Calculated properties

According to PBEsol, ordered Si0.25Ge0.75 (Cmcm) has a volume of 22.0 Å³/atom. According to r2SCAN, AgAs3 (R-3m) has a volume of 19.6 Å³/atom. At the r2SCAN level, CdSnZn2Te4 (C2/m) (+3% (010) biaxial strain) shows a volume of 27.5 Å³/atom. At the PBEsol level, K2CdCl4 (C2/m) shows a volume of 26.8 Å³/atom. According to r2SCAN, Sb3Ga2N4As (R3m) has a volume of 19.2 Å³/atom. According to r2SCAN, Ga2AlP2As (Cm) (uniaxial [100] strain of -0.8%) has a volume of 21.1 Å³/atom. According to vdW-DF2, black As has a volume of 28.1 Å³/atom. Measurements on it find a volume of 22.13 Å³/atom (diffraction). According to PET-OMat-S (machine-learned potential), NbNi5 (P-62m) has a volume of 11.9 Å³/atom. According to r2SCAN, Hf4N (Pm-3m) has a volume of 18.2 Å³/atom. According to BEEF-vdW, ZnHg3S4 (Amm2) has a volume of 27.1 Å³/atom. At the SOGGA level, FrBiF6 (R-3) shows a volume of 19.7 Å³/atom. At the PBEsol level, CdZrZn (P4/nmm) shows a volume of 18.9 Å³/atom. At the r2SCAN+D3(BJ) level, InB3Sb2As2 (R3m) shows a volume of 19.1 Å³/atom. According to LDA, Rb2Cu2OSe (Amm2) has a volume of 26.1 Å³/atom. According to r2SCAN+SOC, LaRu2SiAs (I4mm) (pressurized to 6 GPa) has a volume of 17.4 Å³/atom. At the LDA level, Bi4Sb2S3 (P-3m1) (+2.25% biaxial strain in the (0001) plane) shows a volume of 27.3 Å³/atom. At the PET-OMat-S (machine-learned potential) level, Fe2Sb2O7 (C2/m) (remark: not the ground state; doubtful: it relaxed to a cell whose proportions differ from the given one's by over 8%) shows a volume of 14.8 Å³/atom. At the r2SCAN level, YCuMnGe2 (I-4m2) shows a volume of 17.4 Å³/atom. According to rVV10, Ge3S2Se4 (P-3m1) has a volume of 22.6 Å³/atom. According to PET-OMat-S (machine-learned potential), La2CuAl (Pmm2) has a volume of 25.2 Å³/atom. According to r2SCAN, ε-Mn has a volume of 10.4 Å³/atom. In experiments on Mn (I-43m), the volume is 12.21 Å³/atom (298 K, diffraction). According to MACE-MPA-0 (machine-learned potential), ScZn3InO6 (R3m) (at 2 GPa) has a volume of 12.7 Å³/atom. At the HSE12 level, SrS2 (I4/mcm) (pressurized to 4.5 GPa) shows a volume of 22.2 Å³/atom. At the r2SCAN level, Na2MnSnS4 (I-4) (+2% biaxial strain in the (001) plane) shows a volume of 25.2 Å³/atom.